Calculated properties

[GFN1-xTB (tight binding)] wurtzite BAs, -1.5% uniaxial strain along [0001]: volume = 13 Å³/atom; vs lab value: unstrained BAs (F-43m): volume 13.63 Å³/atom (diffraction)
[PET-OMat-S+D3(BJ) (machine-learned potential)] Se in C2/m, at 1 GPa: lowest optical phonon at the zone centre (negative if imaginary) = 30.98 cm⁻¹